Calculated properties

1. Cu2CdSiS4 (space group Pmn21), at 5 GPa: PBEsol V/N 17.7 Å3/atom; vs measured: Cu2CdSiS4 (Pmn21) at ambient pressure: volume 19.24 Å³/atom (diffraction)
2. CsLiPbF6 (space group P312): r2SCAN V/N 19.1 Å3/atom